First-principles data

According to PET-OMat-S (machine-learned potential), monoclinic Ag2InTa [P2/m] has a volume per atom of 19.0 A^3/atom.
At the PET-OMat-S (machine-learned potential) level, tetragonal CdSnTe4Zn2 [I-4] ([001] axis strained uniaxially by -0.75%) shows a volume per atom of 35.1 A^3/atom.
According to PET-OMat-S (machine-learned potential), AgAlO2 [P63/mmc] (+1.12% shear strain between [11-20] and [0001]) has a lattice thermal conductivity at room temperature, averaged over x, y and z of 34.27 W/m·K, a κph(300 K) perpendicular to the c axis of 35.99 W/m·K, a c-axis lattice thermal conductivity at room temperature of 30.85 W/m·K and an average lattice thermal conductivity of the isotopically pure crystal at room temperature of 34.77 W/m·K.
At the r²SCAN+D3(BJ) level, orthorhombic antimony trisulfide shows a lattice parameter a of 11.46 Å, a b of 3.837 Å, a lattice parameter c of 11.20 Å, a theoretical density of 4.584 g/cm³ and an average nearest-neighbor distance of 2.502 Å. Experimentally, Sb2S3 (Pnma) has a = 11.314, b = 3.837, c = 11.234 Å (293 K, diffraction, on the paper's own axes) and a density of 4.63 g/cm³ (stibnite, calculated from X-ray cell).
At the DFT-PBEsol level, rhombohedral CdO4Sc2 [R3m] shows a static εr of 20.5.
At the DFT (LDA) level, monoclinic barium tritelluride (BaTe3) [C2/m] (remark: doubtful: the cell is unstable against strain in DFT) shows a GH of 11.55 GPa, a VRH-averaged elastic modulus E of 30.56 GPa, an isotropic Poisson ratio (VRH) of 0.323, a polycrystalline P-wave velocity of 2.649 km/s, an isotropic aggregate VS of 1.353 km/s and a θD from elastic constants of 139.0 K.
According to DFT-PBEsol, Ti4Cr4C3N [I4mm] has a volume per atom of 10.5 A^3/atom.
At the DFT-r2SCAN level, hexagonal GaSnZn2Zr2 [P-6m2] shows a theoretical density of 7.559 g/cm³, an average nearest-neighbor distance of 2.682 Å, a lattice parameter a of 4.374 Å, a lattice parameter c of 6.651 Å and an average nearest-neighbor distance at the 3-coordinate Sn site of 2.525 Å.
At the PBEsol+D3(BJ) level, Lu2Si2O7 [C2/m] shows a calculated band gap of 4.68 eV. As measured, it has an optical gap of 7.15 eV (10 K, exciton peak in synchrotron VUV luminescence excitation).
At the DFT-HSE06 level, orthorhombic AuHf2W [Cmmm] shows a calculated band gap of 0.00 eV.
At the HSE12s level, orthorhombic AlBNP [Pmc2_1] ((001) biaxial strain, ε = +3%) shows a calculated Eg^dir of 1.316 eV.
At the GAM level, tetragonal CuSnY2 [P4/mmm] (remark: doubtful: it relaxed to a cell whose proportions differ from the given one's by over 8%) shows a (ρλ)_ab of 16.69 10⁻¹⁶ Ω m² and a c-axis resistivity–mean free path product of 19.44 10⁻¹⁶ Ω m².
At the DFT-PBEsol level, cubic F6MnRb2V [Fm-3m] shows a calculated band gap of 1.12 eV.
According to PET-OMat-S (machine-learned potential), monoclinic Cd2HgS2SnTe2 [Cm] has a θD from elastic constants of 112.8 K.
At the PBEsol+D3 level, triclinic Ag2AlInS3Se [P1] (remark: doubtful: it includes the strain energy of another functional's geometry) shows a formation energy referenced to the C2 phases of Ag2In2SeS3 and Ag2Al2SeS3 of 0.495 meV atom⁻¹.
According to HISS, Al2TaAsO8 [Cmmm] has a bulk modulus B of 258 GPa.
According to rVV10, α-Bi2SeO5 [Aem2] (-0.8% uniaxial strain along [001]) has an energy difference ΔE with respect to the unstrained lattice of 0.303 meV atom⁻¹ and a uniaxial stress (+ tensile, − compressive) of -0.738 GPa.
At the N12 level, hexagonal TaZn5 [P-62m] shows a D(E) averaged from about 0.2 eV below to about 0.2 eV above EF of 0.574 states/eV per atom.
At the BLYP level, trigonal AgCl6GeTl [P312] shows a wavenumber of the lowest-lying optical phonon at the Brillouin zone centre (negative if imaginary) of 12.58 1/cm.
According to DFT-r2SCAN, tetragonal Ag4Pd4Pt [I4/mmm] ([001] axis strained uniaxially by +1%) has an average Poisson strain of -0.428 %.
At the DFT-r2SCAN level, trigonal CGe7Sn4 [P3m1] shows a D(E) averaged from about 0.4 eV below to about 0.4 eV above EF of 0.192 states/eV per atom.
According to DFT-r2SCAN, rock-salt scandium monoselenide [Fm-3m] ((001) biaxial strain, ε = -1%) has a wavenumber of the lowest-lying optical phonon at the Brillouin zone centre (negative if imaginary) of 232.2 1/cm.
According to PET-OMAD-S (machine-learned potential), In2SnTe3S2 [P1] has a GH of 7.38 GPa, a VRH-averaged elastic modulus E of 19.41 GPa, a Γ-point frequency of the computational cell's topmost phonon branch of 312.5 1/cm, an isotropic Poisson ratio (VRH) of 0.315, a polycrystalline P-wave velocity of 2.433 km/s and an isotropic aggregate VS of 1.264 km/s.
At the DFT-HSE06 level, CsAcSe2 [P63/mmc] (+1.6% biaxial strain in the (11-20) plane, other dimensions held) shows a calculated Eg^dir of 3.513 eV.